Simulation summary

At the r²SCAN level, rhombohedral Zr3S2Se4 (R3) shows a theoretical band gap of 0.8 eV.
At the PBEsol level, a (10-10)-oriented surface of hexagonal La3IrNi2Sn3 (P-62m) (t_film = 6.4 Å) shows a theoretical band gap of 0.0 eV.
According to HSE03, monoclinic Ag5Te2Se (C2/c) has a theoretical band gap of 0.0 eV.
According to r2SCAN+D3(BJ), a (001)-oriented surface of ζ-Fe2N-type CV2 (t_film = 7.5 Å) has a theoretical band gap of 0.0 eV. Experimentally, bulk VC0.5 (alloy, orthorhombic, Pbcn) has a band gap of 0 eV (a metal, no gap).
At the r2SCAN+SOC level, a (10-10)-oriented surface of hexagonal La3ZnAl3Si2 (P-62m) (t_film = 6.2 Å) shows a theoretical band gap of 0.0 eV.
At the SOGGA level, orthorhombic CaAu2SiSe4 (I222) shows a theoretical band gap of 0.6 eV.
According to HSE06, a (100) film of CaZn2Al2 (approximately 8 Å thick, with Ga on the outermost Al sites) has a theoretical band gap of 0.0 eV.
At the r²SCAN level, triclinic CsRbK2PdPtTe4 (P1) shows a theoretical band gap of 1.0 eV.
At the PBEsol level, a (110)-oriented surface of tetragonal Zr2Ta3C5 (I4/mmm) (t_film = 9.1 Å) shows a theoretical band gap of 0.0 eV.
At the HSE06 level, ZrFeNiSi2 (I-4m2) shows a theoretical band gap of 0.0 eV.
According to HSE12s, the (110) surface of Fe4PtNi (Pmmm) (4.2 Å film) has a theoretical band gap of 0.0 eV.
At the HSE06 level, a (11-20)-oriented surface of rhombohedral CsPrS2 (R-3m) (t_film = 4.2 Å) shows a theoretical band gap of 3.8 eV.
At the rev-vdW-DF2 level, monoclinic CuClI (C2/m) shows a theoretical band gap of 0.0 eV.
According to LDA, a sheet of hexagonal germanium(II) iodide (P6_3mc) (4 layers thick) has a theoretical band gap of 1.9 eV. In the lab, bulk GeI2 (P-3m1) shows a band gap of 2.59 eV (optical measurement).
According to rev-vdW-DF2, tetragonal nickelous oxide (I4/mmm) has a theoretical band gap of 0.0 eV. In the lab, NiO (rocksalt, Fm-3m) shows a band gap of 4.2 eV.
At the HSE06 level, tetragonal YSc2GaC (P4/mmm) shows a theoretical band gap of 0.0 eV.